Simulation summary

- BaFeO3 in Cmcm: r²SCAN+U mean atomic volume 15.6 Å3/atom; vs lab value: BaFeO3 (R3m): volume 13.08 Å³/atom (293 K, diffraction)
- Nd4N2S3 in C2/m: GGA-PBE mean atomic volume 24.1 Å3/atom
- MnCuP in #129: r²SCAN mean atomic volume 14.6 Å3/atom
- NaAl(SO$_4$)$_2$ in #12: r²SCAN mean atomic volume 11.6 Å3/atom
- Bi$_2$CoTcO$_6$ in #14: r²SCAN mean atomic volume 12.4 Å3/atom
- KZnSb in #194: optB86b-vdW mean atomic volume 30.7 Å3/atom; vs lab value: volume 31.24 Å³/atom (diffraction)
- Zr$_2$P in #140: r²SCAN mean atomic volume 18.5 Å3/atom
- Rb$_3$AlSb$_2$ in #72: r²SCAN+rVV10 mean atomic volume 40.3 Å3/atom
- Mn$_5$ZrSi$_8$O$_{24}$ in #125: r²SCAN+U mean atomic volume 10.8 Å3/atom
- Cs$_3$N$_2$Br$_9$ in #8: r²SCAN mean atomic volume 40.9 Å3/atom
- USi in #62: r²SCAN mean atomic volume 18.5 Å3/atom
- Rb$_2$CuAuF$_8$ in #69: r²SCAN mean atomic volume 18.1 Å3/atom
- Eu$_2$TiTaO$_6$ in #123: r²SCAN mean atomic volume 12.5 Å3/atom
- Ba3(BO3)2 in R-3c: r²SCAN mean atomic volume 16.1 Å3/atom
- ScZrAl$_4$ in #216: r²SCAN mean atomic volume 17.7 Å3/atom
- TlLuTe$_2$ in #166: r²SCAN mean atomic volume 33.8 Å3/atom
- NaMoBr$_4$ in #109: r²SCAN mean atomic volume 28.6 Å3/atom
- Ba2Ca2Fe4O9 in P4/mmm: r²SCAN mean atomic volume 13.3 Å3/atom
- Cs$_2$LiNdF$_6$ in #225: GGA-PBE mean atomic volume 18.8 Å3/atom
- orthorhombic WBr2Cl in Fddd, no. 70: r²SCAN+U mean atomic volume 29.5 Å3/atom
- BaGa(BO3)F2 in P63/m: r²SCAN+rVV10 mean atomic volume 12.2 Å3/atom; vs lab value: volume 12.54 Å³/atom (diffraction)
- NaOH·2H$_2$O in #25: r²SCAN+rVV10 mean atomic volume 8.5 Å3/atom
- Li4TlRuO6 in C2: r²SCAN mean atomic volume 10.2 Å3/atom
- Li$_5$Cr$_2$H$_{13}$ in #12: r²SCAN mean atomic volume 7.5 Å3/atom